ZrSb2 in Pnma was studied in r2SCAN, where its width of the hyperbolic range of photon energy equals 0.00 eV, its chroma C* equals 2, its lightness L* equals 77, its redness a* equals -1, its yellowness b* equals -2 and its least plasma energy over polarisations equals 1.39 eV. Al2S3 in Cc, no. 9 was studied in HSE06+D3, where its calculated band gap equals 3.88 eV. When Al2S3 (α, P61) is measured, the band gap is 4.1 eV (300 K). Tl2ZnSe2S2 in C2, no. 5 was studied in r²SCAN, averaged at 300 K, where its mean hole mass equals 0.31 mₑ. Within r²SCAN+rVV10, Nb2PTe2 in R-3m, no. 166 is found to have a formation energy of -0.74 eV per atom. Within PBEsol, at 300 K with vibrations, Th3P4-type La3Te4 is found to have a volume at 300 K with vibrations by PBEsol of 31.29 Å³ per atom. As measured, La3Te4 (I-43d) has a volume of 31.79 Å³/atom (diffraction). Within r2SCAN, LaP3O9 in P21/c, no. 14 is found to have a static dielectric constant of 7.5. KBa4Zn2Al3Bi in P-6m2, no. 187 was studied in BEEF-vdW, where its net magnetic moment equals 0.00 μB per atom. Ca10V6O25 in P-6 was studied in r²SCAN, of the electrons alone, at long wavelengths, where its refractive index equals 1.834 and its birefringence equals 0.015. Within HSE06, Be2(BO3)(OH)·H2O in P1, no. 1 is found to have a calculated band gap of 7.49 eV. LiRh2Sn in Fm-3m, no. 225 was studied in r2SCAN, where its density equals 9.50 g/cm³, its energy above competing phases equals -135 meV/atom, its cohesive energy equals 4.52 eV/atom and its states at Fermi level equals 0.30 per eV per atom. Within r2SCAN, KMoO3 in Pm-3m is found to have a formation energy of -2.23 eV per atom. Na2Nb2O5F2 in I41md, no. 109 was studied in HSE06, where its calculated band gap equals 4.84 eV. ZnP2 in Pna21, no. 33 was studied in r2SCAN, where its density equals 3.59 g/cm³, its energy above competing phases equals -120 meV/atom and its cohesive energy equals 3.08 eV/atom. Measurements on ZnP2 (β, monoclinic, P21/c) find a density of 3.55 g/cm³. C15 ThRu2 was studied in r2SCAN, where its mean ε2 of the transitions between bands from 800 to 2500 nm equals 85.9, its mean absorption of a small sphere in water from 700 to 1350 nm equals 2.9 μm² per μm³ and its mean absorption of a small sphere in water from 400 to 700 nm equals 10.5 μm² per μm³. Within r2SCAN, BaAgCuS2 in I-4m2 is found to have a net magnetic moment of 0.00 μB per atom. Within PBEsol, A15 Zr3Sn in Pm-3n is found to have a formation energy of -0.42 eV per atom. Within r2SCAN, NbMoSn in Cmcm, no. 63 is found to have a density of 9.35 g/cm³, an energy above competing phases of 166 meV/atom, a cohesive energy of 5.04 eV/atom and a states at Fermi level of 0.74 per eV per atom. (AsBr3)(BrCl)3 in R3, no. 146 was studied in rev-vdW-DF2, where its net magnetic moment equals 0.00 μB per atom. Hg3TaClF5 in Cm, no. 8 was studied in r²SCAN+rVV10, where its formation energy equals -2.20 eV per atom. Within r2SCAN, La2BiO4Cl in P4mm, no. 99 is found to have a calculated band gap of 2.06 eV. MoAl3B8 in Cmmm, no. 65 was studied in r2SCAN, where its volume equals 8.5 Å³ per atom. Within Boltzmann equation in PET-MAD, on a structure that the potential relaxed and DFT didn't, FeSbS in P21/c, no. 14 (temperature: 300) is found to have a share of the lattice thermal conductivity that is tunnelling between modes at 300 K by the Boltzmann equation in a learned potential of 1 %, a share of the heat-carrying phonons' scattering that is by four-phonon collisions at 300 K by the Boltzmann equation in a learned potential of 2 % and a free path beyond which half of the heat is carried at 300 K by the Boltzmann equation in a learned potential of 97.4 nm. Within r2SCAN, Li2Sb in Pmmn is found to have a ratio of the second-greatest to the greatest of the three principal plasma energies of 0.33. Within PBEsol, MgHf2N3 in P-3m1, no. 164 is found to have a resistivity at 300 K of a square wire 8 nm wide of 41.8 μΩ cm.